Simulation summary

* Nb5WBi2 (space group P4mm, tetragonal): r2SCAN mean atomic volume 21.2 Å³ per atom
* Tl4Sr8Nb11MoO39N (space group P1, triclinic): r2SCANh enthalpy of formation -2.83 eV/atom
* SnV4O12 (space group C2, monoclinic): r2SCAN magnetic moment per atom 0.00 μ_B/atom
* ReRuAlSi2 (space group Cmcm, orthorhombic): r2SCAN ρ_calc 9.38 g/cm3, energy relative to competing phases -28 meV per atom, crystal binding energy relative to isolated atoms 5.97 eV/atom
* Ta2RuAu (space group P4/nmm): r2SCAN shear modulus 80 GPa, modulus of elasticity 214 GPa
* CuZrNS (space group R-3m, rhombohedral): r2SCAN ρ_calc 5.85 g/cm3, energy relative to competing phases 43 meV per atom, crystal binding energy relative to isolated atoms 5.61 eV/atom
* Ti2Co2SnTe (space group I-42d, tetragonal): r2SCAN high-frequency dielectric constant ε∞ (r2SCAN) 19.12
* ZrCu2Zn3 (space group P6/mmm, hexagonal): r2SCAN energy relative to competing phases 2 meV per atom, N(EF) 0.31 per eV per atom
* CaPd3O4 (space group Pm-3n, cubic): HSE06 calculated direct gap Eg^dir 0.34 eV; vs experiment: band gap 0.25 eV (cubic NaPt3O4-type, ceramic, transport measurements)
* thorium ditelluride (space group Pnma, orthorhombic): r2SCAN enthalpy of formation -1.42 eV/atom
* HfPtSn (space group F-43m): r2SCAN mean atomic volume 21.3 Å³ per atom; vs experiment: volume 20.94 Å³/atom (diffraction)
* MgPd2Pt5 (space group I4/mmm), interstitial C: r2SCAN C–host binding energy for a single guest atom -1.50 eV, change in cell volume induced by one extra carbon atom 10.2 Å3, change in total magnetization of the cell upon insertion of one C atom 0.00 μB
* Cd2Nb2O7 (space group I-42d): HSE06 calculated direct gap Eg^dir 3.97 eV
* SiNF (space group R3m): r2SCAN+rVV10 mean atomic volume 11.3 Å³ per atom
* Lu2Zn6Th2O6S7 (space group P-4m2, tetragonal), (001) face: r2SCAN (remark: may be polar) specific surface energy 2.41 J/m2
* Rh2InGa (space group Fm-3m): r2SCAN shear modulus 34 GPa, modulus of elasticity 96 GPa
* In2SeS2 (space group I4_1/amd, tetragonal): HSE06 calculated band gap 1.29 eV
* Ga8Al7SbAs16 (space group I-42m, tetragonal): HSE06 magnetic moment per atom 0.00 μ_B/atom
* MgCo8CdB8 (space group P2/c, monoclinic): r2SCAN enthalpy of formation -0.21 eV/atom
* MnAl7F24 (space group P-1, triclinic): r2SCAN0 mean atomic volume 10.8 Å³ per atom
* W35C37 (space group Cm, monoclinic): r2SCAN bulk modulus K 390 GPa
* NiPtSi2 (space group Pmn2_1, orthorhombic), (120) face, ISPIN = 1: r2SCAN E_vac − EF 5.20 eV
* CdSnI4 (space group P-3m1, trigonal): r2SCAN+rVV10 calculated band gap 1.80 eV
* LiAsTeO6 (space group P321, trigonal): r2SCAN+rVV10 enthalpy of formation -1.44 eV/atom